Computed values

We ran r2SCAN meta-GGA on MnNi2As [P4/mmm] and found that its atomic volume is 12.2 Å³/atom.
We ran HSE06 hybrid DFT on Sc5HfN5 [C2/m] (at 3 GPa) and found that its theoretical energy band gap is 0.00 eV.
We ran HSE06 hybrid DFT on BaSrAl2F10 [C2] and found that its crystallographic density Dx is 3.561 g/cc, its average distance from each atom to its closest neighbor is 1.898 angstrom, its cell parameter a is 9.213 angstrom, its unit cell dimension b is 6.772 angstrom, its c-axis lattice parameter is 7.678 angstrom and its conventional unit cell angle β is 114.1 degrees.
We ran rSCAN on SrMgPd4Sn2 [R-3m] and found that its electronic density of states near the Fermi level (within about 0.2 eV) is 0.426 states/eV per atom.
We ran r2SCAN meta-GGA on cubic perovskite strontium ferrate(IV) ((111) in-plane biaxial strain of +1%) and found that its cell parameter a is 3.853 angstrom, its crystallographic density Dx is 5.560 g/cc, its average distance from each atom to its closest neighbor is 2.083 angstrom, its minimum distance from Fe to its nearest neighbors is 1.926 angstrom, its largest Fe–ligand distance in the first coordination shell is 1.926 angstrom and its out-of-plane strain ε⊥ for the (111) orientation is -0.544 %. Measurements on unstrained SrFeO3 (perovskite type, Pm-3m) find a = 3.869 Å. Measurements on unstrained SrFeO3 (perovskite, Pm-3m) find a density of 5.488 g/cm³ (from unit-cell volume).
We ran DFT (PBEsol) on Cd5Hg2Te7 [R3m] and found that its atomic volume is 34.5 Å³/atom.
We ran DFT-LDA on Ca2Ta3O8 [C2/m] and found that its formation enthalpy is -3.23 eV per atom.
We ran DFT (PBEsol) on Au5CoCu4Bi2 [Cm] (remark: not the ground state) and found that its formation enthalpy is 0.12 eV per atom.
We ran LAK on LaY2RhPd2In3 [Amm2] and found that its formation enthalpy is -0.81 eV per atom.
We ran HSE06 hybrid DFT on K2Ti4O9 [C2/m] and found that its minimum distance from Ti to its nearest neighbors is 1.699 angstrom and its largest Ti–ligand distance in the first coordination shell is 2.215 angstrom.
When ordered Cs0.75Na0.25S [Immm] is calculated with MS2, the electron band mass is 0.58 m0.
We ran rVV10 on carbon diselenide [Pa-3] and found that its atomic volume is 28.9 Å³/atom.
When VMnIrCo [Pmmm] is calculated with DFT-LDA, the bulk modulus K is 296 GPa.
We ran TASK on Al3B3N3SbP2 [P31m] (under biaxial strain of +1.5% in the (0001) plane, other dimensions fixed) and found that its median of the energy distribution of optical transitions is 6.343 eV.
When C4H8N2O2Se [P-1] (uniaxially strained by -1.5% along [010]) is calculated with DFT-LDA, the theoretical Eg^dir is 2.452 eV.
We ran DFT (PBEsol) on Co2Au6Ni [Fmmm] and found that its electronic density of states near the Fermi level (within about 0.2 eV) is 1.171 states/eV per atom, its spin polarisation of the electronic states near the Fermi level is -71.38 % and its maximum local spin moment is 1.813 Bohr magnetons.
When Ru3Ir2Co2 [R-3m] is calculated with MACE-MPA-0 (machine-learned potential) (remark: without LO-TO splitting), the highest Γ-point phonon frequency is 211 1/cm.
When Ba2PbMoO6 [I4/m] is calculated with DFT (PBEsol) (remark: doubtful), the electron band mass is 2.04 m0.
When Sc4AuAg2Al [R-3m] is calculated with r2SCAN meta-GGA, the bulk modulus K is 94 GPa.
We ran DFT (PBEsol) on Mn4GaPb3 [R3] and found that its magnetic moment per atom is 1.35 Bohr magnetons per atom.
We ran DFT (PBEsol) on B1 common salt ((110) in-plane biaxial strain of +0.75%) and found that its frequency of the lowest Γ-point optical mode (negative values denote imaginary frequencies) is 156.3 1/cm, its direction-averaged optical dielectric constant is 2.560 and its directionally averaged long-wavelength refractive index is 1.600. When unstrained NaCl (NaCl structure, Fm-3m) is measured, the electronic permittivity is 2.25 (square of refractive index). When unstrained NaCl (rocksalt, Fm-3m) is measured, the refractive index is 1.544 (white light).
We ran GLLB-SC on ordered Sc0.5Al0.5N [Pca21] and found that its theoretical energy band gap is 3.57 eV.
When tetragonal barium tungsten oxide (+6.75% [001]/[110] shear strain) is calculated with mBEEF (remark: doubtful), the direction-averaged hole mass mh (harmonic mean) is 3.394 m0.
When TiIr [Pm-3m] is calculated with DFT-LDA, the R at 589 nm is 46.90 %, the refractive index at a wavelength of 589 nm is 3.963, the k at 589 nm is 2.285, the refractive index at a wavelength of 193 nm is 1.104 and the k at 193 nm is 2.496.
We ran r2SCAN meta-GGA on FeRu4In5 [P4/mmm] (lattice parameters set to FeCo4In5 values) and found that its magnetic moment per atom is 0.21 Bohr magnetons per atom.
We ran DFT (PBEsol) on Cs3SO4F [P-43m] and found that its bulk modulus K is 27 GPa.
We ran DFT (PBEsol) on Hf3Zr3PtSb2 [P-62m] ((0001) in-plane biaxial strain of -1%) and found that its electronic density of states near the Fermi level (within about 0.2 eV) is 0.661 states/eV per atom, its E_strain is 3.398 meV/atom and its average in-plane stress (tensile positive) is -2.416 GPa.
When α-AgGaO2 [R-3m] (-0.8% uniaxial strain along [0001]) is calculated with DFT (PBEsol), the atomic volume is 11.9 Å³/atom. As measured, unstrained AgGaO2 (Pna21) has a volume of 13.59 Å³/atom (293 K, diffraction).
We ran HSE06 hybrid DFT on Mn5HgS4Se2 [P3m1] (lattice parameters set to Cd5HgS4Se2 values) and found that its magnetic moment per atom is 2.08 Bohr magnetons per atom.
When Fe7Ni [Pmmm] is calculated with DFT-LDA, the electronic density of states near the Fermi level (within about 0.2 eV) is 1.154 states/eV per atom, the spin polarisation of the electronic states near the Fermi level is -19.79 % and the maximum local spin moment is 2.627 Bohr magnetons.
When GdYO4 [Cm] (lattice parameters set to LuYO4 values) is calculated with DD-RSH-CAM, the theoretical energy band gap is 7.04 eV.
When C24H20ClNO2S2 [P-1] is calculated with vdW-DF-cx, the theoretical Eg^dir is 0.819 eV.